{"compound": "cubic Hf3Sn", "space_group": "Pm-3n, no. 223", "method": "optB88-vdW", "N(E) within ~0.4 eV of EF [states/eV per atom]": 1.131}
{"compound": "MgAl2HfO6", "space_group": "R3", "method": "DFT (PBEsol)", "lowest zone-centre optic mode frequency (negative when imaginary) [cm-1]": 195.8, "mean clamped-ion dielectric constant": 3.808, "isotropically averaged refractive index n(λ → ∞)": 1.951, "birefringence (ne − no)": -0.050}
{"compound": "cubic YNi4In", "space_group": "F-43m, no. 216", "method": "PET-OMat-S (machine-learned potential)", "bulk modulus K [GPa]": 130}
{"compound": "CdZn6S7", "space_group": "R3m", "method": "MACE-MPA-0 (machine-learned potential)", "elastic stiffness c44 [GPa]": 23.23, "polycrystalline Poisson's ratio ν (Hill average)": 0.318, "longitudinal sound speed in the polycrystalline material [km/s]": 5.027, "polycrystalline shear wave velocity [km/s]": 2.597, "Debye characteristic temperature from elastic data [K]": 313.8}
{"compound": "BiSeO", "space_group": "I4/mmm", "system": "at 6 GPa", "method": "MACE-MPA-0 (machine-learned potential)", "volume per atom [Å3/atom]": 20}
{"compound": "tetragonal Fr2MoOCl5", "space_group": "I4mm, no. 107", "method": "HISS", "bulk modulus K [GPa]": 9}
{"compound": "vacancy-ordered double perovskite Cs2TeCl6", "space_group": "Fm-3m", "method": "DFT (PBEsol)", "lowest zone-centre optic mode frequency (negative when imaginary) [cm-1]": 44.04}
{"compound": "Mg6SeO5", "space_group": "P31m", "method": "RS-DDH", "calculated band-gap energy [eV]": 5.1}
{"compound": "Nb2Ni3", "space_group": "Immm", "method": "DFT (r2SCAN)", "volume per atom [Å3/atom]": 13}
{"compound": "monoclinic BeZn5SSe5", "space_group": "Pm, no. 6", "system": "0.5 GPa", "method": "DFT (r2SCAN)", "maximum distance from Be to its first-shell neighbors [angstrom]": 2.334, "relative volume change [%]": -0.708}
{"compound": "BiSbSe3", "space_group": "Pmn21", "method": "HSE06+D3(BJ)", "calculated minimum vertical band gap [eV]": 1.416}
{"compound": "tetragonal Rh5Cu", "space_group": "P4/mmm, no. 123", "system": "12 GPa", "method": "DFT (PBEsol)", "calculated band-gap energy [eV]": 0.0}
{"compound": "orthorhombic TaNb2Mo3", "space_group": "Cmmm, no. 65", "method": "DFT (r2SCAN)", "electron-phonon coupling constant λ": 0.343, "mean free path of electrons at room temperature [nm]": 12.37}
{"compound": "monoclinic PdTeBr2", "space_group": "P21/m, no. 11", "method": "rVV10", "maximum zone-centre vibrational frequency of the computational cell [cm-1]": 203.2}
{"compound": "monoclinic FrBrCl", "space_group": "C2/m, no. 12", "method": "hybrid DFT (HSE06)", "calculated band-gap energy [eV]": 3.4}
{"compound": "RbKLi2Se2", "space_group": "P4mm", "system": "+3% biaxial strain in the (110) plane", "method": "DFT-LDA", "volume per atom [Å3/atom]": 25}
{"compound": "B19 MoIr", "space_group": "Pmma, no. 51", "system": "-3% strain applied along the [001] axis", "method": "hybrid DFT (HSE06)", "calculated band-gap energy [eV]": 0.0, "experiment": "unstrained MoIr (Pmma): band gap 0 eV (a metal, no gap)"}
{"compound": "cubic MgSnF6", "space_group": "Fm-3m, no. 225", "method": "r²SCAN+rVV10+SOC", "effective mass of electrons [m₀]": 0.62}
{"compound": "tetragonal WRh2Cu", "space_group": "I4/mmm, no. 139", "method": "DFT (PBEsol)", "formation energy per atom [eV per atom]": -0.2}
{"compound": "trigonal Ti6O", "space_group": "P-31m, no. 162", "system": "-2% equibiaxial strain in (11-20)", "method": "SevenNet-l3i5 (machine-learned potential)", "volume per atom [Å3/atom]": 15, "experiment": "unstrained Ti6O (P-31m): volume 15.43 Å³/atom (diffraction)"}
{"compound": "trigonal ordered Rb0.5Na0.5AgSe", "space_group": "P-3m1, no. 164", "method": "hybrid DFT (HSE06)", "volume per atom [Å3/atom]": 26}
{"compound": "cubic Ba2ErTaO6", "space_group": "Fm-3m, no. 225", "method": "LDA+U", "volume per atom [Å3/atom]": 14}
{"compound": "orthorhombic CaEuPdPtGe6", "space_group": "Amm2, no. 38", "method": "DFT (PBEsol)", "average bond length from Ca to its 17 closest atoms [angstrom]": 3.362}
{"compound": "tetragonal Cs3Ag2I", "space_group": "P4/mmm, no. 123", "method": "DFT (r2SCAN)", "volume per atom [Å3/atom]": 46}